Simulation summary

tetragonal RuTiAl (I4mm), sheared by +4.5% between the [110] and [001] axes by LAK → magnetic moment per atom 0.33 Bohr magnetons per atom
MnPd2In (Fm-3m), at 10 GPa by LDA (VWN) → magnetic moment per atom 1.01 Bohr magnetons per atom
trigonal HfFe5S6 (P-31m) by r2SCAN (remark: not the ground state) → magnetic moment per atom 0.50 Bohr magnetons per atom
rhombohedral PtNi (R-3m) by r2SCAN → magnetic moment per atom 0.56 Bohr magnetons per atom; vs experimental value: PtNi (disordered, Fm-3m): saturation moment per atom 0.25 μB (disordered, vibrating sample magnetometer)
MnWV4 (I-4m2) by r2SCAN → magnetic moment per atom 0.30 Bohr magnetons per atom
VAuAl (P63/mmc) by LDA (remark: not the ground state) → magnetic moment per atom 0.52 Bohr magnetons per atom
tetragonal CoMn8 (I4/mmm), lattice parameters set to CoNi8 values by LDA → magnetic moment per atom 0.00 Bohr magnetons per atom
cubic Ti3Ru (Fm-3m) by PBEsol → magnetic moment per atom 0.27 Bohr magnetons per atom
tetragonal CoPdNi2N (P4/mmm) by HSE12s → magnetic moment per atom 0.80 Bohr magnetons per atom
tetragonal Fe4Al3 (I4/mmm), +4.5% [001] uniaxial strain, lateral dimensions fixed by HSE06 → magnetic moment per atom 1.57 Bohr magnetons per atom
hexagonal CsVCl3 (P63/mmc) by r2SCAN (remark: not the ground state) → magnetic moment per atom 0.60 Bohr magnetons per atom
hexagonal VSTe (P-6m2) by HSE06+D3(BJ) → magnetic moment per atom 0.40 Bohr magnetons per atom
L21 TiCo2Al by LDA → magnetic moment per atom 0.13 Bohr magnetons per atom; vs experimental value: saturation moment per atom 0.185 μB
orthorhombic CuCrO2 (Cmcm), uniaxial strain ε = +3% along [100] by PBEsol → magnetic moment per atom 0.00 Bohr magnetons per atom
orthorhombic Mn3Fe2RuNi3Ga3 (Imm2) by HSE06 → magnetic moment per atom 1.49 Bohr magnetons per atom
Co3RhFe2Ga2 (Fmmm) by HISS → magnetic moment per atom 1.39 Bohr magnetons per atom
PtPd3Mn4 (I4/mmm), -3.6% uniaxial strain along [100] by LDA → magnetic moment per atom 0.00 Bohr magnetons per atom
MoN2F4 (P-1), +1.6% uniaxial strain along [100] by rMS-RPBEl → magnetic moment per atom 0.29 Bohr magnetons per atom
CrAsS4 (C2/m) by MS-PBEl → magnetic moment per atom 0.44 Bohr magnetons per atom
tetragonal GdVO4 (P4/nbm) by PBEsol+SOC → magnetic moment per atom 1.16 Bohr magnetons per atom
orthorhombic MnTe (Cmc21) by r2SCAN → magnetic moment per atom 0.00 Bohr magnetons per atom
rhombohedral ZrMoTiTe6 (R3) by rVV10 → magnetic moment per atom 0.16 Bohr magnetons per atom
trigonal BaFeRuO6 (P312) by LAK → magnetic moment per atom 0.67 Bohr magnetons per atom
trigonal Fe2Co3Sn (P-3m1), lattice parameters set to Fe2Co3Ge values by HSEsol → magnetic moment per atom 1.83 Bohr magnetons per atom